Computed values

Na2CuNbO4 (sodium copper niobium oxide) in P-6m2, hexagonal | MACE-MPA-0 (machine-learned potential) (remark: without LO-TO splitting) | highest-frequency Γ mode without LO–TO splitting: 765 cm⁻¹
CaAl2S4 (calcium thioaluminate) in Fd-3m, cubic | vdW-DF-cx | mean atomic volume: 21 Å^3/atom
W2Mo5N7 (tungsten molybdenum nitride) in P-6m2, hexagonal, -1.5% biaxial strain in the (0001) plane | SevenNet-0 (machine-learned potential) | mean atomic volume: 10 Å^3/atom
LiGaO2 (lithium gallate) in Cmmm, orthorhombic | PBEsol | ΔEf: -2.0 eV/atom
LaEuO3 (lanthanum europium oxide) in P3m1, trigonal | PBEsol | unit cell dimension a: 3.827 angstrom | unit cell dimension c: 5.924 angstrom | volumetric mass density: 7.491 g/cc | average nearest-neighbor distance: 2.368 angstrom
GeBi2Te4, sheet, +2% uniaxial strain along a shortest lattice vector | WC | calculated band-gap energy: 0.2 eV
WMoSe4 in P-6m2, -1% biaxial strain in the (0001) plane | HSE06@PBE | calculated min. direct gap: 1.907 eV [lab value: unstrained WMoSe4 (alloy, P63/mmc): smallest direct gap = 1.56 eV (optical absorption at room temperature)]
Ti4Si3Ge in P2/m, monoclinic | MACE-MPA-0 (machine-learned potential) (remark: doubtful) | K0: 121 GPa
Ce in Fm-3m, started as C2/m | LDA | electronic DOS in a window of about ±0.4 eV centered on the Fermi energy: 2.619 states/eV per atom | structural energy difference ΔE relative to the fcc phase: 4.23 meV/atom
Ga3AlN4 (gallium aluminum nitride) in P3m1, trigonal, -1.6% uniaxial strain along [0001] | GFN1-xTB (tight binding) | energy relative to the unstrained structure: 1.807 meV/atom | uniaxial normal stress (compression negative): -2.838 GPa
LaInPb intermetallic in I4_1md, tetragonal | PBE | volumetric mass density: 7.824 g/cc | average nearest-neighbor distance: 3.091 angstrom | unit cell dimension a: 4.551 angstrom | unit cell dimension c: 18.89 angstrom | mean bond length between the Pb site and its 7 nearest neighbours: 3.250 angstrom
Pb2GeSi in C222, orthorhombic | PBEsol | electronic DOS in a window of about ±0.2 eV centered on the Fermi energy: 0.484 states/eV per atom | mean Fermi speed: 10.50 10⁵ m/s
LiNbO3-type manganese metastannate, at 2.5 GPa | RPBE | total magnetic moment per atom: 1.0 μ_B/atom
SnSb2S2Te2, sheet, +0.5% biaxial strain in its plane | PBEsol | calculated min. direct gap: 0.468 eV
RbSn2AsBr2 in P-6m2, hexagonal | SevenNet-l3i5 (machine-learned potential) | ΔEf: -0.8 eV/atom
SnGeO4 in P2/c, monoclinic, +2% biaxial strain in the (001) plane, other dimensions held | PBE | mean in-plane stress (negative in compression): 7.642 GPa
CrMoC in I-4m2 | PBEsol | electronic DOS in a window of about ±0.2 eV centered on the Fermi energy: 0.680 states/eV per atom
HfW2TiSi4 (hafnium tungsten titanium silicide) in Pm, monoclinic | PBEsol | electronic DOS in a window of about ±0.2 eV centered on the Fermi energy: 0.345 states/eV per atom
orthorhombic indium monosulfide in Pnnm, orthorhombic, at 1 GPa | PBEsol | mean atomic volume: 22 Å^3/atom [lab value: InS (Pnnm) at ambient pressure: volume = 23.29 Å³/atom (diffraction)]
CsCu2Br3 (cesium copper bromide) in Cmcm, orthorhombic, on the lattice of CsCu2I3 | PBEsol (remark: without LO-TO splitting) | highest-frequency Γ mode without LO–TO splitting: 180 cm⁻¹
TiVO4 in Pnc2, -2.4% biaxial strain in the (100) plane | PBEsol | mean atomic volume: 10 Å^3/atom
R8 germanium | PBE | vL (polycrystal): 4.385 km s⁻¹ | polycrystalline transverse sound velocity: 2.639 km s⁻¹ | ΘD (elastic): 311.8 K [lab value: Ge (Fd-3m): longitudinal speed of sound = 5400 m/s, transverse speed of sound = 3.1 km/s (293 K); Ge (diamond, Fd-3m): Debye temperature = 360 K (mean value)]
BaPbNb2O6 (barium lead niobium oxide) in P4/mmm, tetragonal | PBEsol (remark: without LO-TO splitting) | highest-frequency Γ mode without LO–TO splitting: 582 cm⁻¹
LiAg3 intermetallic in P6_3/mmc, hexagonal | optB86b-vdW (remark: doubtful: it includes the strain energy of another functional's geometry) | ΔEf: -0.1 eV/atom
ε-molybdenum trioxide, +1% uniaxial strain along [010], other dimensions held | HSE06@PBE | calculated band-gap energy: 3.3 eV [lab value: unstrained MoO3 (Pnma): band gap = 2.9 eV]
ZrSiCSn in Pmm2, orthorhombic | PBE+SOC | electronic DOS in a window of about ±0.2 eV centered on the Fermi energy: 0.650 states/eV per atom | mean Fermi speed: 3.483 10⁵ m/s
fcc nickel | PBEsol | elastic stiffness c12: 183.6 GPa | elastic stiffness c44: 148.2 GPa | maximum local spin moment: 0.605 μB | ν (Hill average): 0.296 | vL (polycrystal): 6.287 km s⁻¹ | polycrystalline transverse sound velocity: 3.383 km s⁻¹ [lab value: C12 = 147 GPa (fcc, single crystal), C44 = 124.7 GPa (single crystal, 293 K, adiabatic), ordered moment = 0.6 μB (fcc, for Ni, 0 K, neutron diffraction), Poisson's ratio = 0.31 (polycrystal, 295 K), longitudinal speed of sound = 6040 m/s (298 K), transverse speed of sound = 3 km/s (approximate)]
γ-TaNO, +0.8% uniaxial strain along [100] | PBEsol | unit cell dimension a: 13.16 angstrom | lattice constant b: 3.854 angstrom | unit cell dimension c: 6.694 angstrom | volumetric mass density: 8.669 g/cc | average nearest-neighbor distance: 1.948 angstrom | shortest O–neighbor distance in the first coordination shell: 1.912 angstrom [lab value: TaNO (C2/m): a = 12.931, b = 3.874, c = 6.698 Å (powder X-ray diffraction, on the paper's own axes)]
HfNb2N3 in P-3m1, at 7.5 GPa | r²SCAN | mean atomic volume: 11 Å^3/atom
CoNiGeSi in P2_1, monoclinic, -3% biaxial strain in the (010) plane | r²SCAN | electronic DOS in a window of about ±0.2 eV centered on the Fermi energy: 0.434 states/eV per atom
PtNiSi2 (platinum nickel silicide) in Pmc2_1, orthorhombic, +3.6% uniaxial strain along [010] | r²SCAN | electronic DOS in a window of about ±0.2 eV centered on the Fermi energy: 0.276 states/eV per atom | energy relative to the unstrained structure: 10.01 meV/atom | uniaxial normal stress (compression negative): 6.312 GPa
WTiSi2 in Pmc21, +1% uniaxial strain along [001] | rSCAN | electronic DOS in a window of about ±0.2 eV centered on the Fermi energy: 0.676 states/eV per atom